Simulation summary

YSc₄N₅ (space group No. 166) | SevenNet-0 (machine-learned potential) | bulk modulus 190 GPa
InAlN₂ (space group No. 31), under biaxial strain of +3% in the (001) plane | PET-MAD-S 1.6 (machine-learned potential) | E_strain 23.43 meV atom⁻¹ | ⟨σ_∥⟩ (tension positive) 9.327 GPa
Mg₂HgSeTe₂ (space group No. 119), +3.6% equibiaxial strain in (001), other strain components zero | PET-MAD-S 1.6 (machine-learned potential) (remark: without LO-TO splitting) | highest phonon wavenumber at q = 0 (without LO–TO splitting) 264 1/cm
wurtzite aluminum antimonide, +2.4% equibiaxial strain in (112̄0), other strain components zero | DFT (PBE) | wavenumber of the lowest-lying optical phonon at the Brillouin zone centre (negative if imaginary) 51.21 1/cm
Ti (space group P6/mmm), +0.8% biaxial strain in the (11-20) plane | EAM (force field) (remark: without LO-TO splitting) | highest phonon wavenumber at q = 0 (without LO–TO splitting) 287 1/cm
Ca3NF3 (space group Pm-3m) | DFT (PBEsol) | ΔE_f -2.89 eV per atom
EuCd (space group R-3m) | DFT (PBEsol) | maximum atom-resolved spin moment 6.713 μ_B
SrPbTi₂O₆ (space group No. 123), pressurized to 9 GPa | PET-OMAD-S (machine-learned potential) | volume 11.4 Å^3/atom
diamond (carbon) | vdW-DF2 | volume 6.1 Å^3/atom; vs experiment: volume 5.67 Å³/atom (313 K, diffraction)
W₃MoSe₃Te₅ (space group No. 6), -0.8% axial strain in the [010] direction | r²SCAN+D3(BJ) | longest center-to-vertex distance in the Se coordination polyhedron 2.704 Å
Lu3NiGa10 (space group Cm) | DFT (PBE) | volume 18.2 Å^3/atom
2H-WSSe (space group P63mc) | PET-MAD-S 1.6 (machine-learned potential) (remark: doubtful: it includes the strain energy of another functional's geometry) | ΔE_f -0.76 eV per atom